Calculated properties

[DFT-PBEsol] rock-salt ZrN (remark: without LO-TO splitting): highest optical phonon frequency at Γ = 501 cm-1
[MACE-MPA-0 (machine-learned potential)] tetragonal TiCoCu2 (space group P4mm) (remark: without LO-TO splitting): highest optical phonon frequency at Γ = 244 cm-1
[GFN1-xTB (tight binding)] tetragonal Al2GaP2As (space group I-4m2) (remark: without LO-TO splitting): highest optical phonon frequency at Γ = 400 cm-1
[PET-OMAD-S (machine-learned potential)] MoNiAl2 (space group Fm-3m) (remark: without LO-TO splitting): highest optical phonon frequency at Γ = 326 cm-1
[DFT-PBEsol] BeCuS2 (space group P-4m2) (remark: without LO-TO splitting): highest optical phonon frequency at Γ = 577 cm-1
[DFT-PBEsol] trigonal SiC (space group P3m1) (remark: without LO-TO splitting): highest optical phonon frequency at Γ = 920 cm-1 [experiment: SiC (3-layer polytype, F-43m): highest zone-centre phonon = 795 cm⁻¹ (Raman)]
[DFT-PBEsol] orthorhombic VPd2 (space group Immm) (remark: without LO-TO splitting): highest optical phonon frequency at Γ = 231 cm-1
[PET-OMAD-S (machine-learned potential)] tetragonal ZrHfO4 (space group I41/a) (remark: without LO-TO splitting): highest optical phonon frequency at Γ = 691 cm-1
[DFT-PBEsol] trigonal Ga2BP3 (space group P3m1) (remark: without LO-TO splitting): highest optical phonon frequency at Γ = 718 cm-1
[DFT (r2SCAN)] tetragonal IrAgCu2 (space group P4/mmm) (remark: without LO-TO splitting): highest optical phonon frequency at Γ = 240 cm-1
[DFT-PBEsol] rhombohedral AgNO3 (space group R-3c) (remark: without LO-TO splitting): highest optical phonon frequency at Γ = 1307 cm-1
[PET-OMat-S (machine-learned potential)] tetragonal TiRuPtSi2 (space group I-4m2) (remark: without LO-TO splitting): highest optical phonon frequency at Γ = 566 cm-1